Computed values

According to PET-MAD-S 1.6 (machine-learned potential), Ag$_2$AlInTe$_4$ (I$\bar{4}$, No. 82) (biaxially strained by -0.8% in the (001) plane) has a volume of 32 Å³/atom.
At the SevenNet-l3i5 (machine-learned potential) level, PbSiC2 (R3m) shows a C44 of 62.86 GPa.
According to PET-OMAD-S (machine-learned potential), IrPb (R$\bar{3}$m, No. 166) (remark: without LO-TO splitting) has a maximum zone-center phonon frequency (no LO-TO splitting) of 155 cm-1.
At the optB86b-vdW level, Pt$_3$Cd$_3$Ga$_2$ (Pmm2, No. 25) (+1.6% [001] uniaxial strain) shows a volume of 18 Å³/atom.
At the MACE-MPA-0 (machine-learned potential) level, Li$_2$CaSi$_2$O$_6$ (R$\bar{3}$, No. 148) shows a lowest zone-centre optic mode frequency (negative when imaginary) of 88.62 cm-1.
At the r2SCAN level, hexagonal PtPb shows a volume of 22 Å³/atom. Experiment gives it a volume of 21.49 Å³/atom (diffraction).
At the PET-OMAD-S (machine-learned potential) level, TaNb2CN2 (P-6m2) shows a volume of 11 Å³/atom.
According to PBEsol, FeCoPt (P3m1, No. 156) has a density of states N(E) averaged over approximately E$_F$ ± 0.2 eV of 1.179 states/eV per atom, an average v$_F$ of 2.733 10⁵ m/s, a spin polarization near E$_F$ of -65.31 %, a largest on-site spin moment of 2.697 μ_B, a ħω_p (directional average) of 6.059 eV and a basal-plane Drude plasma energy ħω_p of 6.489 eV.
According to LDA, La2RuAlO6 (Fm-3m) has a magnetic moment per atom of 0.0 Bohr magnetons per atom.
According to rVV10, Re2SSe2Te (P3m1) has a magnetic moment per atom of 0.1 Bohr magnetons per atom.
At the PET-MAD-S 1.6+D3(BJ) (machine-learned potential) level, SrPbBr4 (P4/nmm) (at 4 GPa) shows a volume of 28 Å³/atom.
At the PBE level, In$_2$Ga$_2$AlN$_5$ (C222$_1$, No. 20) (+1% [010] uniaxial strain) shows a unit-cell edge length a of 4.683 Å, a unit-cell parameter b of 23.98 Å, a c lattice constant of 4.683 Å, a crystal density of 5.888 g/cm3, a mean NN distance of 2.008 Å and a minimum distance from N to its nearest neighbors of 1.922 Å.
According to PET-OMat-S (machine-learned potential), CdGeNP (P3m1) (remark: without LO-TO splitting) has a maximum zone-center phonon frequency (no LO-TO splitting) of 685 cm-1.
According to r2SCAN, InGa$_2$P$_3$ (I$\bar{4}$m2, No. 119) (-3.6% [100] uniaxial strain) (remark: without LO-TO splitting) has a maximum zone-center phonon frequency (no LO-TO splitting) of 375 cm-1.
According to PBEsol, BaAl$_2$PbO$_6$ (I$\bar{4}$2m, No. 121) has a volume of 11 Å³/atom.
According to MEAM (force field), D03-ordered triiron aluminide (pressure: 5 GPa) (remark: without LO-TO splitting) has a maximum zone-center phonon frequency (no LO-TO splitting) of 354 cm-1.